First-principles data

* inverse perovskite Sr3PbO, -2% biaxial strain in the (110) plane: HSE06 hybrid DFT average volume per atom 27 Å³ per atom; vs experiment: unstrained Sr3PbO (Pm-3m): volume 27.32 Å³/atom (diffraction)
* ordered Rb0.5Li0.5AgTe in #164: optB88-vdW average volume per atom 28 Å³ per atom